Simulation summary

Q: What does PBE+D3(BJ) give for Al2NP (space group P-4m2) (on the lattice of Ga2NP) (remark: doubtful)?
A: The electronic density of states near the Fermi level (within about 0.2 eV) is 0.084 states/eV per atom.

Task: estimate the DFT-LDA result for B1-MoN (space group Fm-3m).
Answer: electronic density of states near the Fermi level (within about 0.2 eV) 0.829 states/eV per atom and Fermi velocity averaged over the Fermi surface 6.233 10⁵ m/s

Q: What does rev-vdW-DF2 give for ScHfIr4 (space group F-43m)?
A: The electronic density of states near the Fermi level (within about 0.2 eV) is 0.696 states/eV per atom.

Q: What does PBE+U give for hexagonal IrWO4 (space group P-6m2)?
A: The electronic density of states near the Fermi level (within about 0.2 eV) is 0.957 states/eV per atom.

Task: estimate the PBE+D3(BJ) result for ZrMoS4 (space group P-6m2) (-2.4% biaxial strain in the (0001) plane, other dimensions held) (remark: doubtful).
Answer: electronic density of states near the Fermi level (within about 0.2 eV) 0.151 states/eV per atom

Task: estimate the r²SCAN result for hexagonal Sc2Sr2CAs2 (space group P-6m2) (remark: doubtful).
Answer: electronic density of states near the Fermi level (within about 0.2 eV) 0.118 states/eV per atom

Q: What does r²SCAN give for trigonal cobalt monogermanide (space group P-3m1)?
A: The electronic density of states near the Fermi level (within about 0.2 eV) is 0.680 states/eV per atom, the near-E_F spin polarization is -46.35 % and the maximum local spin moment is 2.071 Bohr magnetons.

Q: What does DFT-LDA give for tetragonal SnGaFe6 (space group P4/mmm)?
A: The electronic density of states near the Fermi level (within about 0.2 eV) is 0.531 states/eV per atom, the near-E_F spin polarization is -55.27 % and the maximum local spin moment is 2.371 Bohr magnetons.

Q: What does LDA (VWN) give for hexagonal diplatinum silicide (uniaxially strained by +1.2% along [0001])?
A: The electronic density of states near the Fermi level (within about 0.2 eV) is 0.211 states/eV per atom.

Q: What does GGA-PBE give for a sheet of VSe2 (on the lattice of SnSe2)?
A: The electronic density of states near the Fermi level (within about 0.2 eV) is 1.302 states/eV per atom, the near-E_F spin polarization is 91.47 % and the maximum local spin moment is 1.444 Bohr magnetons.

Task: estimate the TPSS result for W3Ti2Si4 (space group C2/m).
Answer: electronic density of states near the Fermi level (within about 0.2 eV) 0.538 states/eV per atom

Q: What does GGA-PBEsol give for cubic VTiBe4 (space group F-43m) ((110)-plane biaxial strain: +0.8%)?
A: The electronic density of states near the Fermi level (within about 0.2 eV) is 0.750 states/eV per atom, the near-E_F spin polarization is -46.00 %, the maximum local spin moment is 1.349 Bohr magnetons, the strain energy E_s is 1.002 meV per atom and the mean biaxial stress (tension positive) is 2.456 GPa.

Task: estimate the vdW-DF-cx result for BaMnGe (space group P4/nmm) (-2.4% biaxial strain in the (001) plane).
Answer: electronic density of states near the Fermi level (within about 0.2 eV) 0.555 states/eV per atom and maximum local spin moment 3.502 Bohr magnetons
Experiment gives unstrained BaMnGe (P4/nmm) an ordered moment of 3.7 μB (for Mn, by neutron diffraction).

Q: What does GGA-PBEsol give for orthorhombic Ni6PtFe (space group Pmm2) ((001)-plane biaxial strain: -1.5%)?
A: The electronic density of states near the Fermi level (within about 0.2 eV) is 1.272 states/eV per atom, the near-E_F spin polarization is -71.87 % and the maximum local spin moment is 2.965 Bohr magnetons.

Q: What does PBEsol+U give for cubic perovskite lanthanum ferrite (at a pressure of 5 GPa)?
A: The electronic density of states near the Fermi level (within about 0.2 eV) is 0.090 states/eV per atom and the near-E_F spin polarization is -1.84 %.

Task: estimate the r²SCAN result for a two-dimensional structure of SnZrSe4 (isotropic in-plane strain of -1.6%).
Answer: electronic density of states near the Fermi level (within about 0.2 eV) 0.155 states/eV per atom

Task: estimate the r²SCAN result for monoclinic ordered PtSi0.25Ge0.75 (space group Pm) ((001)-plane biaxial strain: +1%).
Answer: electronic density of states near the Fermi level (within about 0.2 eV) 0.235 states/eV per atom, strain energy E_s 2.295 meV per atom and mean biaxial stress (tension positive) 2.299 GPa

Q: What does r²SCAN give for hexagonal RuZrVN3 (space group P-6)?
A: The electronic density of states near the Fermi level (within about 0.2 eV) is 0.556 states/eV per atom.

Q: What does GGA-PBE give for trigonal InCuCo (space group P3m1) ((0001)-plane biaxial strain: +0.5%)?
A: The electronic density of states near the Fermi level (within about 0.2 eV) is 0.747 states/eV per atom.

Task: estimate the r²SCAN result for trigonal NbTaC (space group P3m1) ((0001)-plane biaxial strain: +1.5%).
Answer: electronic density of states near the Fermi level (within about 0.2 eV) 0.269 states/eV per atom

Q: What does GGA-PBEsol give for A15 Mo3Ge?
A: The electronic density of states near the Fermi level (within about 0.2 eV) is 0.520 states/eV per atom.

Q: What does GGA-PBEsol give for half-Heusler SnAuHo ((001)-plane biaxial strain: +2%)?
A: The electronic density of states near the Fermi level (within about 0.2 eV) is 1.959 states/eV per atom, the Fermi velocity averaged over the Fermi surface is 0.972 10⁵ m/s, the near-E_F spin polarization is -85.56 %, the maximum local spin moment is 3.567 Bohr magnetons, the strain energy E_s is 5.933 meV per atom and the mean biaxial stress (tension positive) is 2.384 GPa.

Q: What does r2SCAN+rVV10 give for SnMoS2Se2 (space group P3m1)?
A: The electronic density of states near the Fermi level (within about 0.2 eV) is 0.194 states/eV per atom.

Q: What does optB88-vdW give for cubic titanium arsenide (space group Fm-3m) ((001)-plane biaxial strain: -1.5%)?
A: The electronic density of states near the Fermi level (within about 0.2 eV) is 0.802 states/eV per atom, the Fermi velocity averaged over the Fermi surface is 4.249 10⁵ m/s, the strain energy E_s is 7.514 meV per atom and the mean biaxial stress (tension positive) is -4.846 GPa.

Task: estimate the LDA (VWN) result for hexagonal Co6WNb (space group P-6m2) ((0001)-plane biaxial strain: +1.2%).
Answer: electronic density of states near the Fermi level (within about 0.2 eV) 0.972 states/eV per atom

Task: estimate the r²SCAN result for hexagonal CuAl (space group P-6m2) (uniaxially strained by -2% along [1-100]).
Answer: electronic density of states near the Fermi level (within about 0.2 eV) 0.213 states/eV per atom, Fermi velocity averaged over the Fermi surface 8.475 10⁵ m/s, strain energy E_s 2.335 meV per atom and longitudinal stress in uniaxial tension (+) or compression (−) -3.153 GPa

Q: What does GGA-PBEsol give for rhombohedral Al2Cu5Ni (space group R-3m) (-3% biaxial strain in (11-20), no Poisson relaxation)?
A: The electronic density of states near the Fermi level (within about 0.2 eV) is 0.298 states/eV per atom and the mean biaxial stress (tension positive) is -13.55 GPa.

Q: What does rev-vdW-DF2 give for orthorhombic TaTi (space group Cmmm)?
A: The electronic density of states near the Fermi level (within about 0.2 eV) is 1.781 states/eV per atom, the Fermi velocity averaged over the Fermi surface is 3.550 10⁵ m/s and the ΔE (vs. P-6m2 phase) is -94.53 meV per atom.

Task: estimate the GGA-PBE result for Pt3Sb (space group I4/mmm) (+1.5% shear strain between [100] and [001]) (remark: doubtful).
Answer: electronic density of states near the Fermi level (within about 0.2 eV) 0.186 states/eV per atom

Task: estimate the GGA-PBEsol result for a sheet of HfNbSeSTe2 (+4.8% uniaxial strain in its plane, at right angles to a shortest lattice vector, other dimensions held) (remark: doubtful).
Answer: electronic density of states near the Fermi level (within about 0.2 eV) 0.615 states/eV per atom

Q: What does PBE+D3(BJ) give for ScNbN2I2 (space group P-6m2) (-1% uniaxial strain along [0001])?
A: The electronic density of states near the Fermi level (within about 0.2 eV) is 0.593 states/eV per atom, the strain energy E_s is 0.389 meV per atom and the longitudinal stress in uniaxial tension (+) or compression (−) is -0.588 GPa.

Task: estimate the GGA-PBEsol result for Mn2IrCoGe2 (space group P-6m2).
Answer: electronic density of states near the Fermi level (within about 0.2 eV) 0.714 states/eV per atom, near-E_F spin polarization -3.90 % and maximum local spin moment 2.637 Bohr magnetons